First-principles data

RPBE gives a film, in (100) orientation, of manganese aluminum germanide (MnAlGe) (about 8 Å thick, with iron in place of the outermost manganese) a computed band gap of 0.0 eV.
optB86b-vdW predicts that a 2D sheet of Nb₂STe₂Se has a computed band gap of 0.0 eV.
optB88-vdW predicts that the (110) tetragonal MoGeSi surface (space group I4mm, no. 107) (thickness t = 11.5 Å) has a computed band gap of 0.0 eV.
PBE0 predicts that rhombohedral ScInAl₂O₆ (space group R3, no. 146) has a computed band gap of 6.1 eV.
HSE gives P-gold(I) bromide a computed band gap of 2.5 eV.
HSE predicts that wurtzite aluminum phosphide (space group P6₃mc, no. 186) has a computed band gap of 2.7 eV. As measured, AlP (phase not stated) has a band gap of 2.45 eV (approximate).
revPBE+D3(BJ) gives triclinic SbAsP₂ (space group P1, no. 1) a computed band gap of 0.0 eV.
HSE06@PBE gives beta-gallium(III) selenide (space group Cc, no. 9) a computed band gap of 2.0 eV. Measurements on Ga2Se3 (Cc) find a band gap of 1.98 eV (β, 300 K, indirect, optical absorption).
HSE predicts that wurtzite mercury telluride has a computed band gap of 0.0 eV. Measurements on HgTe (F-43m) find a band gap of 0 eV (a semimetal, at an unstated temperature).
revPBE gives tetragonal HfTi₂N₂O (space group I4mm, no. 107) a computed band gap of 0.0 eV.
r²SCAN predicts that ReMoWO9 (space group P3m1) has a computed band gap of 0.0 eV.
GGA-PBEsol predicts that the (110) surface of B2 NiAl (space group Pm-3m) (16.2 Å film) has a computed band gap of 0.0 eV. As measured, bulk NiAl (CsCl structure, Pm-3m) has a band gap of 0 eV (metallic, no gap).
DFT-LDA gives a 2D sheet of Janus SnSSe (space group P3m1, no. 156) (3 ML) a computed band gap of 0.6 eV. When SnSSe (alloy, P-3m1) is measured, the band gap is 1.59 eV (nanostructure, diffuse reflectance).
LDA (VWN) gives a sheet of As2Se3 (space group R-3m) (2 layers) a computed band gap of 0.4 eV. In experiments on bulk As2Se3 (amorphous), the optical gap is 1.8 eV (approximate).
HSE gives rhombohedral barium titanate a computed band gap of 4.0 eV. In the lab, BaTiO3 (P4mm) shows a band gap of 3.2 eV.
MS2 gives chalcopyrite zinc tin phosphide a computed band gap of 1.3 eV. In the lab, ZnSnP2 (I-42d) shows a band gap of 1.66 eV (298 K, direct).